Pd3Pt3Si2 in Pmmm, on the lattice of Pd3Ni3Si2
functional: PBE
density of states within about 0.2 eV of the Fermi level: 0.255 states/eV per atom

GaAlAsSb in P3m1
functional: LDA
remark: doubtful: the gap is so narrow that the bands may be inverted
mean electron mass: 0.13 m_e

Pd2GeSi in P21/m, (010) in-plane biaxial strain of +2.25%, no out-of-plane cell relaxation
functional: SevenNet-l3i5 (machine-learned potential)
energy relative to the unstrained cell: 13.00 meV/atom
mean in-plane stress, positive in tension: 5.468 GPa

WTiIr2Co4 in Amm2
functional: PBEsol
density of states within about 0.2 eV of the Fermi level: 0.786 states/eV per atom

corundum-type indium sesquioxide
functional: revTPSS
theoretical smallest direct gap: 1.230 eV
experiment: In2O3 (cubic, Ia-3): band gap 2.8 eV

TaNb3Co8 in R3m, +1% (0001) biaxial strain
functional: PBE
theoretical band gap: 0.00 eV

Ge4Si in Imma, -1.5% (010) biaxial strain
functional: Tersoff (force field)
energy relative to the unstrained cell: 5.862 meV/atom
mean in-plane stress, positive in tension: -2.908 GPa

InGaTe2, sheet
functional: PBEsol+D3(BJ)
remark: doubtful
electron affinity: 3.70 eV

Sc3InN4 in Cmmm
functional: r2SCAN
volume: 11.7 Å³/atom

CdZrH6 in R-3m
functional: SevenNet-l3i5 (machine-learned potential)
bulk modulus: 114 GPa

YVSe2Te2 in P-6m2
functional: optB88-vdW
theoretical band gap: 0.00 eV

rock-salt boron monophosphide
functional: PBE+D3(BJ)
density of states within about 0.2 eV of the Fermi level: 0.372 states/eV per atom
mean Fermi velocity: 10.84 10⁵ m/s
energy relative to the wurtzite structure: 1028 meV/atom

TaNbBi2 in Imm2
functional: PET-MAD-S 1.6+D3(BJ) (machine-learned potential)
remark: without LO-TO splitting
top optical phonon: 238 cm-1

BaSnN2C2S2Cl2 in Pm, +1.6% biaxial strain in the (001) plane
functional: PBEsol
volume: 21.5 Å³/atom

wurtzite aluminium nitride in P63mc, +1.6% (11-20) biaxial strain
functional: GW (G0W0@PBE)
theoretical band gap: 5.60 eV
experiment: unstrained AlN (adamantine, P63mc): band gap 6.2 eV (300 K)

vacancy-ordered double perovskite cesium hexachlorostannate(IV), -1.5% (001) biaxial strain
functional: r2SCAN
theoretical band gap: 3.12 eV
experiment: unstrained Cs2SnCl6 (vacancy-ordered double perovskite, Fm-3m): band gap 3.9 eV

ZrSiC2 in P3m1
functional: PET-OMat-S (machine-learned potential)
lowest optical phonon at the zone centre (negative if imaginary): 12.26 cm⁻¹

fluorite-type CoSi2 in Fm-3m, -2.25% biaxial strain in the (110) plane
functional: vdW-DF2
density of states within about 0.2 eV of the Fermi level: 0.382 states/eV per atom
mean Fermi velocity: 6.795 10⁵ m/s
energy relative to the unstrained cell: 11.76 meV/atom
mean in-plane stress, positive in tension: -6.335 GPa

KH2PO3Te in Cm, ε_[010] = +2.4%, uniaxial
functional: PBEsol
energy relative to the unstrained cell: 1.197 meV/atom
uniaxial stress, positive in tension: 1.054 GPa

magnesium germanium nitride in R-3m, (0001) in-plane biaxial strain of +2%, no out-of-plane cell relaxation
functional: PBE
theoretical band gap: 2.18 eV
experiment: MgGeN2 (Pna21): band gap 4.28 eV (film, optical transmittance)

lanthanum dititanate pyrochlore
functional: PBEsol
remark: without LO-TO splitting
top optical phonon: 710 cm-1

PdAg4Cd2In in R-3m
functional: LDA
theoretical band gap: 0.00 eV

zinc-blende ZnS in F-43m
functional: WC
volume: 19.6 Å³/atom
experiment: volume 19.09 Å³/atom (diffraction)

L10 FeNi in P4/mmm
functional: SCAN
volume: 11.0 Å³/atom
experiment: volume 11.49 Å³/atom (diffraction)

Cs2RbF3 in I4/mmm
functional: PBE0@PBE
theoretical band gap: 7.94 eV

WC-type vanadium(III) nitride in P-6m2
functional: PBEsol
mean Fermi velocity: 2.444 10⁵ m/s

CaCd2P2 in P-3m1, at 6 GPa
functional: r2SCAN
remark: doubtful
mean electron mass: 0.24 m_e

H2YGaO4 in Pm, -3% (001) biaxial strain
functional: GLLB-SC
mean electron mass: 0.44 m_e

NaMn2InSe4 in I-42m
functional: SevenNet-l3i5 (machine-learned potential)
shear modulus (Hill average): 9.58 GPa
Young's modulus (Hill average): 26.43 GPa
Poisson's ratio (Hill average): 0.380
longitudinal speed of sound in a polycrystal: 3.477 km/s
transverse speed of sound in a polycrystal: 1.529 km/s
elastic Debye temperature: 168.1 K

lithium strontium vanadate in Cmcm
functional: PBE+U
energy of formation: -2.78 eV/atom

InAlS3 in P63/mmc
functional: LDA
theoretical band gap: 1.17 eV

HfRhGe in P-62m, at 8 GPa
functional: r2SCAN
density of states within about 0.2 eV of the Fermi level: 0.561 states/eV per atom